Calculated properties

Task: estimate the r2SCAN+D3(BJ) result for a neutral Se vacancy (next to 3 Pt) in ZrPtS2Se2 (space group P3m1) (24-atom cell, from the pure elements).
Answer: defect formation energy 2.39 eV

Q: What does DFT-LDA give for antiperovskite Mn3AgN (space group Pm-3m)?
A: The density of states within about 0.4 eV of the Fermi level is 0.788 states/eV per atom, the spin polarisation near the Fermi level is -7.38 % and the largest spin moment on one atom is 3.184 μB.
Measurements on Mn3AgN (Pm-3m) find an ordered moment of 3.1 μB (for Mn).

Q: What does r²SCAN give for As substituting for Ge (site 2 of 5) in SnGe7 (space group Amm2) (7.14% As)?
A: The lattice constant a is 4.131 Å, the lattice constant b is 8.199 Å, the lattice constant c is 11.69 Å, the mean distance from the doped site to its 4 nearest neighbours is 2.553 Å and the change in volume per atom is 1.649 %.

Q: What does HSE give for rhombohedral K₄ZnP₂ (space group R3̄m)?
A: The calculated widest gap near the Fermi level is 1.689 eV and the calculated gap between filled and empty levels is 1.689 eV.

Task: estimate the MACE-MPA-0 (machine-learned potential) result for orthorhombic SnGeTi₂O₈ (space group Pmmm) (remark: doubtful: the cell and its end members may not have kept one structure).
Answer: energy of mixing from GeTiO4 and SnTiO4 in the Pmmm structure 13.00 meV/atom

Q: What does GGA-PBE give for orthorhombic NiFe (space group Cmmm)?
A: The lattice constant a is 3.590 Å, the lattice constant b is 10.76 Å and the lattice constant c is 3.529 Å.

Q: What does r²SCAN give for HfSnTeSSe2 (space group P1)?
A: The volume is 33.9 Å³ per atom.

Task: estimate the GGA-PBEsol result for the (010) surface of PtPdGe2 (space group Pmc21) (6.1 Å film).
Answer: surface energy 1.82 J/m²

Q: What does r2SCAN+D4 give for the neutral V(O) defect in tetragonal Ag₂O (space group P4₂/nnm) (under +1.5% of biaxial strain in the (001) plane, 24-atom cell, Ag-rich) (remark: doubtful: it includes the strain energy of another functional's geometry)?
A: The defect formation energy is 0.18 eV.

Task: estimate the GGA-PBEsol result for orthorhombic CoPd₂Ni (space group Pmmm).
Answer: lattice constant a 2.649 Å, lattice constant b 3.608 Å, lattice constant c 5.302 Å, density 10.83 g/cm³, mean distance to the nearest neighbour 2.600 Å and shortest distance between two atoms 2.599 Å

Task: estimate the PET-OMAD-S+D3(BJ) (machine-learned potential) result for orthorhombic BaI2 (space group Pnma).
Answer: volume 38.2 Å³ per atom
In the lab, BaI2 (Pnma) shows a volume of 42.18 Å³/atom (diffraction).

Q: What does GGA-PBE give for clinopyroxene MgGeO₃ (001) (space group C2/c) (10.2 Å film)?
A: The electron affinity is 3.64 eV.